Relaxed structures from a DFT study of interstitial As in GaP (F-43m)

They can include metastable forms, forms that only their symmetry keeps from distorting, and reference structures, such as a clean host or a free molecule. Many lattices were held, and may come from another functional.

A supercell with the defect (1 As, 32 Ga and 32 P atoms, charge -1), relaxed in r2SCAN:
65
Lattice="0 10.9335 0 -10.9335 0 0 0 0 10.9335" pbc="T T T"
Ga -5.478 -0.001 0.017
Ga -5.445 5.487 0.009
Ga -0.003 5.512 0.006
Ga -8.114 8.105 0.016
Ga -2.906 2.881 0.076
Ga -10.63 10.845 0.064
P -1.32 9.618 1.326
P -9.49 1.41 1.431
P -4.205 1.416 1.448
P -6.821 4.129 1.377
P -1.365 4.121 1.356
P -9.568 6.85 1.387
P -4.075 6.858 1.368
P -6.84 9.557 1.387
Ga -2.727 0.045 2.686
Ga -0.006 2.747 2.733
Ga -8.203 5.486 2.729
Ga -2.725 5.48 2.732
Ga -5.447 8.216 2.739
Ga -0.026 8.23 2.724
Ga -5.519 2.75 2.789
Ga -8.192 10.923 2.776
P -6.827 1.351 4.105
P -1.362 1.379 4.097
P -9.56 4.117 4.088
P -4.097 4.116 4.101
P -6.83 6.85 4.095
P -1.363 6.842 4.084
P -9.601 9.581 4.119
P -4.06 9.578 4.076
Ga -8.145 2.751 5.409
Ga -10.927 5.499 5.442
Ga -5.455 10.924 5.431
Ga -0.009 0.037 5.514
Ga -2.717 2.75 5.457
Ga -5.456 5.484 5.459
Ga -8.21 8.219 5.452
Ga -2.698 8.219 5.457
P -9.462 1.419 6.752
P -4.156 1.415 6.772
P -6.838 4.13 6.814
P -1.361 4.149 6.813
P -4.092 6.848 6.8
P -9.581 6.864 6.824
P -6.818 9.559 6.808
P -1.425 9.612 6.869
Ga -10.748 2.934 8.09
Ga -8.175 0.003 8.18
Ga -5.481 2.763 8.193
Ga -8.204 5.496 8.181
Ga -2.723 5.518 8.184
Ga -5.538 8.108 8.174
Ga -10.931 8.251 8.206
Ga -3.027 10.876 8.178
As -0.448 0.88 8.961
P -4.129 4.182 9.526
P -6.825 1.379 9.563
P -9.517 4.191 9.598
P -6.823 6.758 9.563
P -1.361 6.867 9.562
P -9.396 9.433 9.57
P -4.262 9.43 9.561
P -2.348 0.876 10.178
Ga -8.175 2.759 10.932
Ga -2.73 8.246 10.916

A supercell with the defect (1 As, 108 Ga and 108 P atoms, charge -1), relaxed in r2SCAN:
217
Lattice="0 16.4002 0 -16.4002 0 0 0 0 16.4002" pbc="T T T"
Ga -13.644 2.747 0.002
Ga -8.2 2.737 0.004
Ga -10.921 5.478 0.005
Ga -5.516 5.517 0.007
Ga -0.005 5.492 0.004
Ga -13.667 8.207 0.001
Ga -8.198 8.208 0.008
Ga -2.738 8.211 0.006
Ga -16.397 10.943 0.001
Ga -10.899 10.891 0.009
Ga -5.465 10.939 0.007
Ga -13.553 13.548 0.014
Ga -8.216 13.656 0.009
Ga -10.934 16.396 0.005
Ga -5.482 16.39 0.016
Ga -2.954 2.883 0.086
Ga -16.074 16.29 0.082
P -1.326 15.075 1.321
P -14.941 1.398 1.448
P -9.567 1.367 1.372
P -12.282 4.114 1.375
P -6.856 4.119 1.38
P -1.377 4.107 1.354
P -15.035 6.846 1.376
P -9.566 6.847 1.376
P -4.104 6.841 1.372
P -12.301 9.563 1.376
P -6.827 9.568 1.376
P -1.367 9.575 1.37
P -15.021 12.287 1.379
P -9.57 12.286 1.381
P -4.089 12.314 1.364
P -12.28 15.016 1.381
P -6.859 15.026 1.381
P -4.238 1.412 1.469
Ga -2.736 0.036 2.679
Ga -10.924 2.739 2.742
Ga -0.014 2.73 2.732
Ga -13.667 5.47 2.734
Ga -8.21 5.48 2.742
Ga -2.734 5.467 2.735
Ga -10.937 8.203 2.739
Ga -5.463 8.204 2.744
Ga -0.004 8.208 2.741
Ga -13.671 10.925 2.744
Ga -8.192 10.934 2.742
Ga -2.735 10.944 2.736
Ga -5.462 13.674 2.733
Ga -0.017 13.68 2.712
Ga -8.217 16.393 2.749
Ga -5.563 2.744 2.816
Ga -10.927 13.657 2.751
Ga -13.618 16.393 2.782
P -12.269 1.371 4.13
P -1.374 1.367 4.095
P -15.04 4.103 4.095
P -9.566 4.108 4.112
P -4.113 4.106 4.108
P -12.303 6.837 4.103
P -6.832 6.837 4.107
P -1.372 6.836 4.103
P -15.038 9.567 4.111
P -9.566 9.568 4.104
P -4.097 9.571 4.104
P -12.306 12.295 4.108
P -6.826 12.302 4.103
P -1.361 12.304 4.099
P -15.033 15.027 4.1
P -9.572 15.024 4.119
P -4.083 15.049 4.079
P -6.889 1.356 4.155
Ga -0.001 0 5.46
Ga -13.671 2.734 5.464
Ga -8.22 2.74 5.495
Ga -2.737 2.736 5.464
Ga -10.938 5.473 5.468
Ga -5.463 5.474 5.474
Ga -0.001 5.469 5.466
Ga -13.669 8.203 5.469
Ga -8.2 8.203 5.469
Ga -2.732 8.203 5.467
Ga -10.934 10.934 5.469
Ga -5.462 10.937 5.469
Ga -0.003 10.942 5.469
Ga -13.675 13.665 5.468
Ga -8.193 13.664 5.472
Ga -2.732 13.677 5.456
Ga -10.928 16.395 5.489
Ga -5.458 16.397 5.462
P -15.036 1.367 6.833
P -9.566 1.363 6.837
P -4.098 1.367 6.836
P -12.304 4.105 6.828
P -6.83 4.105 6.839
P -1.367 4.101 6.834
P -15.036 6.84 6.829
P -9.567 6.836 6.833
P -4.098 6.839 6.836
P -12.302 9.569 6.834
P -6.832 9.569 6.832
P -1.368 9.57 6.829
P -15.04 12.305 6.84
P -9.567 12.299 6.833
P -4.094 12.305 6.827
P -12.312 15.029 6.838
P -6.824 15.029 6.83
P -1.367 15.038 6.834
Ga -2.734 0 8.209
Ga -10.917 2.74 8.175
Ga -5.463 2.734 8.204
Ga 0.002 2.735 8.204
Ga -13.67 5.475 8.191
Ga -8.196 5.472 8.199
Ga -2.733 5.469 8.2
Ga -10.934 8.203 8.198
Ga -5.465 8.202 8.196
Ga 0 8.21 8.193
Ga -13.671 10.937 8.197
Ga -8.2 10.934 8.198
Ga -2.73 10.938 8.193
Ga -10.94 13.664 8.196
Ga -5.46 13.665 8.199
Ga -0.003 13.675 8.211
Ga -13.678 16.396 8.207
Ga -8.202 16.395 8.185
P -12.249 1.356 9.516
P -6.859 1.37 9.545
P -9.562 15.024 9.55
P -1.361 1.367 9.574
P -15.022 4.107 9.558
P -9.568 4.108 9.556
P -4.094 4.104 9.573
P -12.301 6.837 9.56
P -6.831 6.837 9.563
P -1.363 6.843 9.557
P -15.037 9.573 9.562
P -9.568 9.569 9.563
P -4.097 9.566 9.553
P -12.307 12.302 9.564
P -6.829 12.295 9.559
P -1.374 12.298 9.563
P -15.054 15.047 9.59
P -4.101 15.026 9.567
Ga -13.574 2.747 10.853
Ga -8.209 2.738 10.927
Ga -2.721 2.731 10.937
Ga -10.923 5.48 10.924
Ga -5.468 5.47 10.933
Ga 0.002 5.479 10.923
Ga -13.669 8.206 10.922
Ga -8.197 8.203 10.927
Ga -2.73 8.21 10.925
Ga -10.941 10.935 10.925
Ga -5.463 10.923 10.921
Ga 0.001 10.944 10.931
Ga -13.673 13.672 10.934
Ga -8.205 13.658 10.917
Ga -2.715 13.674 10.949
Ga -10.917 16.393 10.92
Ga -5.507 16.392 10.893
Ga -0.007 0.028 10.992
P -14.901 1.413 12.201
P -4.187 1.4 12.23
P -9.566 1.366 12.297
P -12.278 4.119 12.289
P -6.854 4.116 12.293
P -1.362 4.125 12.3
P -15.028 6.843 12.295
P -9.568 6.848 12.291
P -4.1 6.848 12.29
P -12.307 9.57 12.29
P -6.834 9.563 12.291
P -1.366 9.574 12.296
P -15.046 12.316 12.304
P -9.564 12.287 12.287
P -4.113 12.283 12.284
P -12.277 15.025 12.286
P -6.851 15.015 12.288
P -1.428 15.074 12.35
Ga -16.176 2.919 13.559
Ga -3.057 16.326 13.637
Ga -10.932 2.737 13.664
Ga -5.492 2.751 13.666
Ga -13.613 5.521 13.66
Ga -8.213 5.479 13.663
Ga -2.733 5.495 13.666
Ga -16.396 8.211 13.662
Ga -10.933 8.211 13.658
Ga -5.468 8.208 13.666
Ga -13.67 10.939 13.659
Ga -8.233 10.893 13.658
Ga -2.737 10.943 13.664
Ga -5.573 13.548 13.65
Ga -10.917 13.656 13.658
Ga -0.004 13.702 13.686
Ga -13.645 16.391 13.653
Ga -8.198 16.396 13.664
As -0.44 0.877 14.464
P -12.294 1.367 15.033
P -6.837 1.366 15.036
P -9.566 4.105 15.034
P -4.181 4.199 15.008
P -12.27 6.864 15.041
P -6.86 6.861 15.027
P -1.367 6.853 15.034
P -9.565 9.535 15.034
P -15.032 9.573 15.033
P -4.102 9.574 15.034
P -12.224 12.228 15.02
P -6.907 12.231 15.047
P -1.366 12.305 15.033
P -14.853 14.877 15.044
P -4.279 14.875 15.028
P -9.567 15.031 15.034
P -14.95 4.205 15.061
P -2.366 0.896 15.613
Ga -2.733 13.696 16.377

A supercell with the defect (1 As, 32 Ga and 32 P atoms, charge -1), relaxed in HSE06 with r2SCAN's correction to the forces for the k-mesh:
65
Lattice="0 10.9251 0 -10.9251 0 0 0 0 10.9251" pbc="T T T"
Ga -8.174 2.75 0.003
Ga -5.444 5.475 0.016
Ga -0.009 5.503 0.012
Ga -8.111 8.093 0.022
Ga -5.473 10.921 0.018
Ga -2.901 2.865 0.073
Ga -10.627 10.833 0.073
P -1.323 9.605 1.329
P -9.485 1.406 1.436
P -4.202 1.412 1.446
P -6.821 4.12 1.38
P -1.369 4.112 1.359
P -9.565 6.84 1.391
P -4.076 6.85 1.369
P -6.836 9.547 1.387
Ga -2.73 0.039 2.686
Ga -0.011 2.74 2.737
Ga -8.202 5.475 2.734
Ga -2.73 5.47 2.733
Ga -5.448 8.205 2.741
Ga -0.031 8.217 2.729
Ga -5.519 2.74 2.79
Ga -8.19 10.907 2.778
P -6.826 1.346 4.107
P -1.365 1.373 4.098
P -9.558 4.108 4.091
P -4.099 4.108 4.1
P -6.829 6.841 4.096
P -1.366 6.83 4.085
P -9.598 9.57 4.121
P -4.062 9.567 4.076
Ga -8.147 2.742 5.413
Ga 0.001 5.489 5.446
Ga -5.458 10.907 5.433
Ga -0.016 0.032 5.517
Ga -2.72 2.743 5.456
Ga -5.459 5.474 5.459
Ga -8.21 8.207 5.454
Ga -2.704 8.207 5.457
P -9.466 1.413 6.756
P -4.159 1.412 6.769
P -6.838 4.122 6.813
P -1.365 4.14 6.812
P -4.095 6.838 6.798
P -9.579 6.855 6.825
P -6.821 9.548 6.811
P -1.431 9.6 6.866
Ga -10.754 2.92 8.096
Ga -5.483 2.755 8.192
Ga -8.206 5.485 8.18
Ga -2.728 5.509 8.182
Ga -5.541 8.095 8.173
Ga -0.005 8.243 8.206
Ga -8.18 10.923 8.183
Ga -3.03 10.866 8.173
As -0.452 0.856 8.953
P -4.129 4.171 9.522
P -6.825 1.372 9.56
P -9.516 4.18 9.595
P -6.821 6.745 9.56
P -1.365 6.857 9.559
P -9.396 9.422 9.571
P -4.26 9.421 9.554
P -2.352 0.85 10.184
Ga -2.733 8.237 10.911

A supercell with the defect (1 As, 32 Ga and 32 P atoms, charge -1), relaxed in PBEsol with r2SCAN's correction to the forces for the k-mesh:
65
Lattice="0 10.9486 0 -10.9486 0 0 0 0 10.9486" pbc="T T T"
Ga -5.478 0.001 0.018
Ga -8.193 2.755 0.001
Ga -5.447 5.478 0.019
Ga -0.007 5.524 0.018
Ga -8.121 8.106 0.018
Ga -2.874 2.874 0.059
Ga -10.662 10.858 0.077
P -1.334 9.631 1.333
P -9.512 1.414 1.439
P -4.198 1.424 1.437
P -6.836 4.127 1.383
P -1.368 4.13 1.366
P -9.582 6.862 1.396
P -4.086 6.866 1.373
P -6.849 9.571 1.384
Ga -2.741 0.044 2.696
Ga -0.014 2.75 2.747
Ga -8.218 5.489 2.738
Ga -2.739 5.483 2.741
Ga -5.463 8.225 2.746
Ga -0.034 8.237 2.734
Ga -5.53 2.743 2.793
Ga -8.212 10.927 2.781
P -6.84 1.34 4.115
P -1.368 1.375 4.108
P -9.576 4.118 4.101
P -4.111 4.115 4.107
P -1.368 6.842 4.091
P -6.844 6.857 4.104
P -9.621 9.588 4.131
P -4.069 9.587 4.083
Ga -8.165 2.745 5.425
Ga -5.466 10.927 5.449
Ga -0.011 0.033 5.526
Ga -2.726 2.752 5.466
Ga -10.944 5.502 5.456
Ga -5.472 5.486 5.471
Ga -8.226 8.226 5.467
Ga -2.701 8.225 5.463
P -9.497 1.423 6.779
P -4.164 1.419 6.787
P -6.854 4.13 6.829
P -1.377 4.16 6.823
P -9.601 6.873 6.84
P -4.106 6.861 6.806
P -6.838 9.571 6.831
P -1.431 9.625 6.88
Ga -10.805 2.933 8.124
Ga -8.205 0.003 8.202
Ga -5.496 2.762 8.212
Ga -8.232 5.49 8.196
Ga -2.738 5.531 8.196
Ga -5.556 8.11 8.189
Ga -0.005 8.261 8.223
Ga -3.025 10.895 8.193
As -0.456 0.817 8.931
P -4.127 4.176 9.538
P -6.84 1.375 9.581
P -9.548 4.186 9.623
P -6.833 6.747 9.58
P -1.367 6.875 9.579
P -9.419 9.443 9.591
P -4.266 9.443 9.575
P -2.351 0.81 10.255
Ga -2.74 8.253 10.935
